Computed values

Task: estimate the VASP (PBEsol) result for a Σ5(310) Cu bicrystal with Zr at the boundary.
Answer: work of separation 3.91 J/m², embrittling potency -1.46 eV per solute, segregation energy of the least bound solute -1.75 eV and boundary expansion 1.14 Å

Q: What does r2SCAN+rVV10 give for cubic LiBa$_{2}$TcO$_{6}$ [Fm$\bar{3}$m]?
A: The formation energy is -2.47 eV per atom.

Task: estimate the DFT code (r2SCAN) result for WSe$_{2}$–WS$_{2}$ mixed crystal with 30% WS$_{2}$ and Nb impurities at a density of 10^20.7 cm⁻³ (growth conditions: 950 °C, anion share 0.7) (remark: an upper limit).
Answer: log10 of the compensating charge per cm³ 12

Task: estimate the DFT-r2SCAN result for orthorhombic NiCuSi [Pnma].
Answer: formation energy -0.23 eV per atom

Task: estimate the r2SCAN+rVV10 result for cubic RbLi2Sb [Fm-3m].
Answer: formation energy -0.55 eV per atom

Task: estimate the PBE activation and segregation energies in a Korhonen-type stress, solute and void model result for 60 nm-grained copper with Σ5(310) coincidence site lattice boundaries and an addition of 0.22% zirconium.
Answer: log10 of the lifetime in hours 6.34

Task: estimate the the study of doping limits (r2SCAN+rVV10, against HSE06's band edges) result for rhombohedral RbLaS2 [R-3m].
Answer: p-type doping limit above the valence-band top 0.71 eV and n-type doping limit below the conduction-band bottom -0.28 eV

Task: estimate the effective-mass theory with HSE06 parameters and dopant level, in ionisation statistics result for arsenic-doped silicon (5.7×10¹⁴ cm⁻³) at a strain of +0.11%.
Answer: freeze-out temperature 58.0 K

Task: estimate the VASP (PBE+U) result for the Ca–P center in Ga$_{18}$In$_{18}$N$_{36}$ (layer thickness 30 nm).
Answer: level above the valence edge 0.7681 eV, barrier to electron capture 0.136 eV, log10 of the SRH lifetime -8.22 s and internal quantum efficiency at 1000 A/cm² 27.7 %

Q: What does our DFT code (PBEsol) give for SiC: 4H-SiC with 1 Al and 3 C added, and 3 Si removed, structure d80f8a?
A: The energy from the start is -1.25 eV.

Task: estimate the a learned potential, on slabs that it relaxed and DFT didn't result for rhombohedral Ni$_{2}$AuSn$_{4}$ [R$\bar{3}$m].
Answer: mean surface energy of the equilibrium shape, from slabs that a learned potential relaxed and DFT didn't 1.17 J/m², share of the equilibrium shape on its main form of face, from slabs that a learned potential relaxed and DFT didn't 26 %, flatness of the equilibrium shape, from slabs that a learned potential relaxed and DFT didn't 1, elongation of the equilibrium shape, from slabs that a learned potential relaxed and DFT didn't 1.06 and sphericity of the equilibrium shape, from slabs that a learned potential relaxed and DFT didn't 0.97

Task: estimate the DFT-r2SCAN result for the (001) surface of Ba2PdAu [Amm2].
Answer: surface energy 0.33 J/m²

Task: estimate the r2SCAN+rVV10 result for wolframite-type magnesium molybdate.
Answer: calculated band gap 2.90 eV
When MgMoO4 (C2/m) is measured, the optical gap is 4.97 eV (the energy at which the edge's Urbach tails converge, from 100 to 500 K, by optical absorption, on a single crystal).

Task: estimate the DFT-HSE06 result for monoclinic Ba$_{2}$Ca(O$_{2}$)$_{3}$ [P2$_{1}$/c].
Answer: calculated least direct gap 4.10 eV

Task: estimate the DFT-r2SCAN result for tetragonal TlThN [P4/nmm].
Answer: net magnetic moment 0.00 μB per atom

Q: What does DFT-r2SCAN give for the (3 3 1) surface of cubic MgNi$_{2}$Sb [Fm$\bar{3}$m] (no spin)?
A: The surface energy is 0.97 J/m².

Task: estimate the HSE06+D3 result for Cu3TaTe2Se2 [Cmm2].
Answer: calculated least direct gap 1.93 eV, density 7.09 g/cm³ and energy above competing phases 186 meV/atom

Q: What does DFT-r2SCAN give for CsYO2 [P63/mmc]?
A: The electronic permittivity by r2SCAN is 3.83.

Q: What does DFT-PBE give for cubic PaTc [Pm$\bar{3}$m]?
A: The net magnetic moment is 0.00 μB per atom.

Q: What does DFT-r2SCAN give for cubic HoOF (holmium oxide fluoride) [P$\bar{4}$3m]?
A: The volume is 13.0 Å³ per atom.

Q: What does DFT-HSE06 give for rhombohedral Sr$_{2}$BiInO$_{6}$ [R$\bar{3}$]?
A: The calculated band gap is 2.06 eV.

Task: estimate the DFT-r2SCAN result for monoclinic V$_{2}$Au$_{6}$AlC [P2/m].
Answer: formation energy -0.26 eV per atom

Task: estimate the DFT-r2SCAN result for cubic W (wolfram) [Im$\bar{3}$m].
Answer: shear modulus 162 GPa and Young's modulus 417 GPa
In experiments on it, the shear modulus is 150 GPa (approximate) and the Young's modulus is 405 GPa (298 K, fibre).

Q: What does our DFT code (r2SCAN) give for SnSe (dopant: Na, doping density: 10^19.7/cm³, growth: 550 °C at anion share 1)?
A: The log10 of the holes per cm³ is 20.16, the log10 of the compensating charge per cm³ is 14.73, the log10 of the solubility per cm³ is 20.46 and the supersaturation is -0.216 eV.

Task: estimate the HSE (33% exact exchange) defect and phase energies with PBEsol corrections in mass action result for InAs with 47% GaAs, doped with 10^18.6 cm⁻³ Zn, grown at 700 °C with anion share 0.8.
Answer: log10 of the solubility per cm³ 19.42 and supersaturation -0.320 eV

Q: What does DFT-r2SCAN give for the (0 1 2) surface of orthorhombic RhPtGe [Pnma]?
A: The work function is 4.89 eV.

Q: What does DFT-r2SCAN give for the (1 0 0) surface of orthorhombic Tl$_{2}$SnO$_{3}$ [Cmcm]?
A: The surface energy is 0.07 J/m².

Q: What does DFT-r2SCAN give for tetragonal BaPd$_{2}$Ga$_{2}$ [I4/mmm]?
A: The density is 7.35 g/cm³, the energy above competing phases is 35 meV/atom, the cohesive energy is 3.89 eV/atom and the states at Fermi level is 0.52 per eV per atom.

Task: estimate the r2SCAN+rVV10 result for rhombohedral CaPtF$_{6}$ (calcium hexafluoroplatinate(IV)) [R$\bar{3}$].
Answer: volume 13.9 Å³ per atom
In the lab, it shows a volume of 14.64 Å³/atom (diffraction).

Task: estimate the DFT code (r2SCAN) result for GaSb with 14% AlSb, doped with 10^19.3 cm⁻³ Zn, grown at 600 °C with anion share 0.9 and 10^−1 bar of hydrogen, annealed at 400 °C.
Answer: log10 of the holes per cm³ 19.30, log10 of the solubility per cm³ 20.73 and supersaturation -0.746 eV

Task: estimate the VASP (PBE, initial state) result for NC–Si–Si–CN dimers at +1% strain.
Answer: Si 2p shift of the right atom 0.18 eV

Q: What does DFT-r2SCAN give for the (11-22) surface of Zr3Nb2Ga4 [P63/mcm]?
A: The surface energy is 1.89 J/m².